HfTiO4 (hafnium titanate) (P-4m2) was studied in PBE, where its formation energy equals -3.16 eV atom⁻¹. When HfTiO4 (orthorhombic alpha-PbO2 type, disordered, Pbcn) is measured, the formation enthalpy is -2034 kJ/mol (powder, 298 K, oxide-melt solution calorimetry with tabulated oxide enthalpies).

InB7P8 (Pmm2) was studied in rev-vdW-DF2, where its formation energy equals 0.31 eV atom⁻¹.

TiSnS4 (P3m1) was studied in PBE+D3(BJ), where its formation energy equals -0.93 eV atom⁻¹.

Zr6GaAl5 (C2/m) was studied in LDA (remark: doubtful: it includes the strain energy of another functional's geometry), where its formation energy equals -0.49 eV atom⁻¹.

Within PBE, BaAu4P2 (R-3m) is found to have a formation energy of -0.28 eV atom⁻¹.

SnReS3Se (P3m1) was studied in r²SCAN+rVV10 (remark: doubtful: it includes the strain energy of another functional's geometry), where its formation energy equals -0.23 eV atom⁻¹.

Within PBEsol, CrPt2CoO4 (C2/m) (remark: doubtful) is found to have a formation energy of -1.15 eV atom⁻¹.

Within PBE, AuPd2Sn (Ama2) (remark: doubtful: it includes the strain energy of another functional's geometry) is found to have a formation energy of -0.31 eV atom⁻¹.

Sn3GeSe8 (P2/m) was studied in PBE+D3(BJ), where its formation energy equals -0.30 eV atom⁻¹.

Within PBE+U, NaBa2Mn3O6 (Fmmm) is found to have a formation energy of -2.19 eV atom⁻¹.

Within PBE, SnWO5 (Pmn21) is found to have a formation energy of -1.78 eV atom⁻¹.

Within PBEsol, CdHgTe2 (Cm) (Cm ordering, 56% unlike pairs) is found to have a formation energy of -0.26 eV atom⁻¹.

Within PBEsol, LiRhIn2 (Fm-3m) is found to have a formation energy of -0.44 eV atom⁻¹.

Within rev-vdW-DF2, NbWMoSi6 (Fmm2) is found to have a formation energy of -0.38 eV atom⁻¹.

Ru2CoAgAl4 (R-3m) was studied in SevenNet-0 (machine-learned potential), where its formation energy equals -0.51 eV atom⁻¹.

Within PBEsol, BaSrSi4 (P2/m) is found to have a formation energy of -0.40 eV atom⁻¹.

VNi5Co4 (P4/mmm) was studied in PBEsol, where its formation energy equals 0.08 eV atom⁻¹.

Within MACE-MPA-0+D3(BJ) (machine-learned potential), ZrGeO4 (zirconium germanate) (P-421m) is found to have a formation energy of -2.62 eV atom⁻¹.

Within PBEsol, NbMnCoGa (F-43m) is found to have a formation energy of -0.27 eV atom⁻¹.

Within r2SCAN, Cr4GeS8 (F-43m) (remark: doubtful: it includes the strain energy of another functional's geometry) is found to have a formation energy of -0.65 eV atom⁻¹.

Ba2Zr2SSe5 (Amm2) was studied in LDA (remark: doubtful: it includes the strain energy of another functional's geometry), where its formation energy equals -1.65 eV atom⁻¹.

Within PBE, ferroelectric lithium tantalate (R3c) (remark: doubtful: it includes the strain energy of another functional's geometry) is found to have a formation energy of -2.71 eV atom⁻¹. Experimentally, LiTaO3 (R3c) has a formation enthalpy of -1416 kJ/mol (rhombohedral, powder, 298 K, oxide melt solution calorimetry with thermochemical cycle).

Within optB88-vdW, HfGeN2 (P4/mmm) is found to have a formation energy of -0.86 eV atom⁻¹.

LaB5C (P4mm) was studied in LDA (remark: doubtful: it includes the strain energy of another functional's geometry), where its formation energy equals -0.34 eV atom⁻¹.

YScIn2N4 (C2) was studied in LDA (remark: doubtful: it includes the strain energy of another functional's geometry), where its formation energy equals -1.09 eV atom⁻¹.

CsRbNi2F8 (P4/nmm) was studied in PBE+U, where its formation energy equals -2.35 eV atom⁻¹.

Within PBE, AgCuSn2 (P-3m1) (remark: doubtful: it includes the strain energy of another functional's geometry) is found to have a formation energy of 0.02 eV atom⁻¹.

H2ZrTeO6 (R-3) was studied in MACE-MPA-0 (machine-learned potential), where its formation energy equals -1.60 eV atom⁻¹.

Within rev-vdW-DF2, WAg (Pmma) is found to have a formation energy of 0.69 eV atom⁻¹.

Ti5C2N3 (C2/m) was studied in PET-OMat-S (machine-learned potential), where its formation energy equals -1.45 eV atom⁻¹.

Within PBEsol, AuCuSn2 (P-6m2) is found to have a formation energy of -0.15 eV atom⁻¹.

As5SbSe2Te7 (P3m1) was studied in r²SCAN+D3(BJ), where its formation energy equals -0.02 eV atom⁻¹.